DFT results

compound & space group & system & expt. & method & volume [Å³/atom] \\
\hline
triclinic Zr$_4$As$_3$PTe$_2$Se$_2$ & P1 & - & - & r2SCAN & 21.6 \\
trigonal La$_2$AgIn$_3$ & P3m1 & external pressure of 3 GPa & - & MS1 & 26.1 \\
tetragonal Cu$_4$Ag$_4$Ge & I4/mmm & - & - & HSE06 & 15.2 \\
trigonal BaCaAg$_2$As$_2$ & P$\bar{3}$m1 & biaxially strained by -1% in the (11$\bar{2}$0) plane & - & revPBE0+SOC & 25.2 \\
CaZnSn & C2/m & - & CaZnSn (P63mc): volume = 23.86 Å³/atom (diffraction) & PET-MAD-S 1.6 (machine-learned potential) & 23.8 \\
Co4Al5Si3 & P-43m & - & - & r2SCAN & 13.8 \\
cubic HfPdNiGa & F$\bar{4}$3m & - & - & r2SCAN & 15.0 \\
TaPt2 & Cmcm & +1.5% uniaxial strain along [100] & unstrained TaPt2 (Cmcm): volume = 15.90 Å³/atom (diffraction) & HSE06 & 16.1 \\
cubic Mg$_7$Zn & Fm$\bar{3}$m & - & - & LDA & 20.5 \\
tetragonal Ti$_3$TaIn$_2$ & P4/mmm & external pressure of 7.5 GPa & - & r2SCAN & 17.5 \\
rhombohedral Sr$_2$RhGa & R3m & - & - & GAM & 33.3 \\
hexagonal Mo$_3$As$_2$P & P$\bar{6}$2c & - & - & r2SCAN & 15.6 \\
BaCaSb & I4/mmm & - & - & PET-OMat-S (machine-learned potential) & 38.3 \\
A15 V$_3$Ge & - & - & volume = 13.48 Å³/atom (diffraction) & r2SCAN & 13.3 \\
monoclinic La$_6$Sb$_2$BiAs$_3$ & C2 & - & - & PET-OMat-S (machine-learned potential) & 32.6 \\
L12 VRh$_3$ & - & ε_[001] = -1.2%, uniaxial & unstrained VRh3 (Pm-3m): volume = 13.66 Å³/atom (diffraction) & r2SCAN & 13.4 \\
orthorhombic SrSnO$_3$ & Cmcm & ε_[100] = +1.6%, uniaxial & unstrained SrSnO3 (Pnma): volume = 13.13 Å³/atom (diffraction) & PBEsol+D3 & 13.4 \\
trigonal MgLaAg$_2$Hg$_2$ & P$\bar{3}$m1 & - & - & PBEsol & 22.4 \\
tetragonal Al$_2$CO & P$\bar{4}$m2 & - & - & r2SCAN & 11.1 \\
orthorhombic LaAg$_2$ZnIn & Cmcm & - & - & PBEsol & 22.1 \\
beta-Ga$_2$O$_3$ & C2/m & biaxially strained by -1.2% in the (100) plane & unstrained Ga2O3 (C2/m): volume = 10.44 Å³/atom (273 K, diffraction) & r2SCAN & 10.4 \\
tetragonal CuGa$_2$AsTe$_2$ & I$\bar{4}$m2 & - & - & PET-MAD-S 1.6 (machine-learned potential) & 25.9 \\
tetragonal AgHg$_2$InS$_4$ & I$\bar{4}$2m & ε_[001] = +1%, uniaxial & - & HSE06 & 25.4 \\
orthorhombic Ba$_2$Zn$_4$AlGaSn$_2$ & Amm2 & - & - & r2SCAN & 24.0 \\